According to HSE, Ga$_2$In$_2$PAs$_3$ [P3m1] (at 4 GPa) has a mean atomic volume of 23.7 Å3/atom. At the OFR2 level, InAlZnTi$_3$ [I4/mmm] shows a mean atomic volume of 16.4 Å3/atom. At the vdW-DF3-opt1 level, ZrBaO$_3$ [R$\bar{3}$] shows a mean atomic volume of 16.1 Å3/atom. In experiments on ZrBaO3 (Pm-3m), the volume is 14.73 Å³/atom (diffraction). At the GGA-PBEsol level, PtMo$_3$Ti$_4$ [Pmmm] shows a mean atomic volume of 15.2 Å3/atom. According to BEEF-vdW, RbInO2 [R-3m] has a mean atomic volume of 16.4 Å3/atom. According to r2SCAN+SOC, Ga$_2$AuAg$_3$La$_2$Mg$_2$ [C2] has a mean atomic volume of 22.2 Å3/atom. At the GGA-PBEsol level, FrNS3 [R3m] shows a mean atomic volume of 28.1 Å3/atom. According to LDA, ZnCd$_2$Se$_3$ [Imm2] has a mean atomic volume of 25.0 Å3/atom. According to HISS, AlZrB$_4$ [Pmma] ((2,2) superlattice) has a mean atomic volume of 9.2 Å3/atom. According to r²SCAN, GaAl2P3 [P3m1] (at 2 GPa) has a mean atomic volume of 20.0 Å3/atom. At the PET-OMAD-S (machine-learned potential) level, Ru$_2$TaSi [P4/mmm] shows a mean atomic volume of 13.8 Å3/atom. At the HSE level, ilmenite-type ZnGeO$_3$ shows a mean atomic volume of 9.9 Å3/atom. At the PET-OMat-S (machine-learned potential) level, ZnNiLa$_2$ [Amm2] (-1.5% biaxial strain parallel to (001)) shows a mean atomic volume of 25.2 Å3/atom. At the HSE level, quartz-type GeO$_2$ shows a mean atomic volume of 14.1 Å3/atom. In the lab, it shows a volume of 13.53 Å³/atom (diffraction). According to GFN1-xTB (tight binding), SiC [Imm2] has a mean atomic volume of 12.1 Å3/atom. As measured, SiC (R3m) has a volume of 10.33 Å³/atom (diffraction). According to GGA-PBEsol, TiGeO$_4$ [Cmmm] has a mean atomic volume of 9.9 Å3/atom.